BaPb3 (R-3m): calculated and measured properties

### Density
| source | value | notes |
|---|---|---|
| r²SCAN | 9.2 g/cm³ | calculated |
| GGA-PBEsol | 9.69 g/cm³ | calculated |
| r2SCAN+rVV10 | 9.47 g/cm³ | calculated |
| LDA | 10.06 g/cm³ | calculated |
| lab | 9.62 g/cm³ | Mg3In type, single crystal, X-ray density, single-crystal X-ray diffraction |

### Formation energy
| source | value | notes |
|---|---|---|
| PET-MAD-S 1.6 (machine-learned potential) | -0.507 eV/atom | calculated |
| r²SCAN | -0.493 eV/atom | calculated |
| PET-OMAD-S (machine-learned potential) | -0.405 eV/atom | calculated |
| GGA-PBE | -0.39 eV/atom | calculated |
| GGA-PBEsol | -0.429 eV/atom | calculated |
| LDA | -0.461 eV/atom | calculated |
| r2SCAN+rVV10 | -0.502 eV/atom | calculated |
| lab | -42 kcal/mol, or -0.455 eV/atom | formation enthalpy, 298 K |
| lab | -176 kJ/mol, or -0.456 eV/atom | formation enthalpy |

### Band gap
| source | value | notes |
|---|---|---|
| GGA-PBEsol | 0.00 eV | calculated |
| WC | 0.00 eV | calculated |
| revTPSS | 0.00 eV | calculated |
| SCAN | 0.00 eV | calculated |
| PBEsol+D3(BJ) | 0.00 eV | calculated |
| GGA-PBE | 0.00 eV | calculated |
| r2SCAN+rVV10 | 0.00 eV | calculated |
| MS2 | 0.00 eV | calculated |
| LDA | 0.00 eV | calculated |
| TPSS | 0.00 eV | calculated |
| HSE | 0.00 eV | calculated |
| PBE+D3(BJ) | 0.00 eV | calculated |
| r²SCAN | 0.00 eV | calculated |
| rSCAN | 0.00 eV | calculated |
| lab | 0 eV | a metal, no gap |